Calculated properties

Crystal & Space group & Case & Functional & Remark & Volume [Å³ per atom] & observed \\
\hline
Bi3InSe6 & R-3m & R-3m order with 17% unlike pairs & GFN1-xTB (tight binding) & - & 25.7 & - \\
LiTaTe2 & No. 194 & - & optB88-vdW & - & 22.9 & - \\
Ta2CoZn & No. 123 & - & PET-OMat-S (machine-learned potential) & - & 15.2 & - \\
ZrTa2C3 & No. 139 & +1.2% [100] uniaxial strain & PBEsol & - & 11.5 & - \\
FeCo2PtN & P4/mmm & +2% biaxial strain in the (001) plane & LDA & - & 10.7 & - \\
Mg2Cd5Te7 & R3m & - & r2SCAN & - & 34.8 & - \\
Ba2InGaO5 & No. 8 & - & PBEsol & - & 15.9 & - \\
Pb2HfO4 & No. 139 & pressure: 15 GPa & HSE06 & - & 14.1 & - \\
LaPtNi3Pd & Imma & - & r2SCAN & - & 15.8 & - \\
stannite Cu2HgSnS4 & - & - & LDA & - & 20.2 & - \\
BiNbO4 & No. 36 & (001) biaxial strain, ε = -0.75% & r2SCAN & - & 13.7 & unstrained BiNbO4 (P-1): volume 13.55 Å³/atom (diffraction) \\
La7YO12 & No. 6 & - & r2SCAN & - & 15.5 & - \\
Sc3Rh2Pt & No. 123 & (001) biaxial strain, ε = -2% & HISS & doubtful: the k-mesh, or the interpolation on it, may be too coarse & 16.4 & - \\
Ti3CoPd2Ge3 & Amm2 & - & r2SCAN & - & 14.9 & - \\
TiNiGe & No. 189 & - & PBEsol & - & 13.5 & - \\
Sc2AsSb & No. 166 & P2/m ordering, 50% unlike pairs & r2SCAN & - & 22.9 & - \\
As4Te3 & No. 166 & - & SevenNet-l3i5 (machine-learned potential) & - & 27.8 & - \\
Y2Ni8SiGe & No. 71 & - & r2SCAN & - & 13.5 & - \\
AuSi & P63/mmc & - & optB88-vdW & - & 18.6 & - \\
SnGeSe2 & P4/mmm & - & PBEsol & - & 24.0 & - \\
GaAlSb2 & R3m & - & PET-MAD-S 1.6 (machine-learned potential) & - & 29.2 & - \\
Cd2GeSe4 & Fmm2 & - & PET-OMAD-S (machine-learned potential) & - & 27.6 & - \\
BeZn2SeTe2 & No. 156 & - & PET-OMAD-S (machine-learned potential) & - & 24.1 & - \\
Hf5NbCo4 & No. 123 & - & HSE06 & - & 17.3 & - \\
LiLaTi2O6 & No. 38 & - & SevenNet-0 (machine-learned potential) & - & 12.0 & - \\
Hf2SnS2Se4 & No. 156 & pressure: 1 GPa & r2SCAN+D3(BJ) & - & 23.7 & - \\
Cs2Rb2KCuSb2 & No. 166 & - & PBEsol & - & 39.6 & - \\
MoCo4Al5 & P4/mmm & -1.2% biaxial strain in the (001) plane & PBEsol & - & 11.9 & - \\
Sc6Mn3AlGa2C3 & No. 12 & -2.4% [100] uniaxial strain & MACE-MPA-0 (machine-learned potential) & - & 15.2 & - \\
CdZn4O5 & No. 71 & - & r2SCAN & - & 10.5 & - \\
InAl3P3As & No. 156 & - & r2SCAN & - & 22.3 & - \\
CaIrNi & No. 74 & - & r2SCAN & - & 16.4 & - \\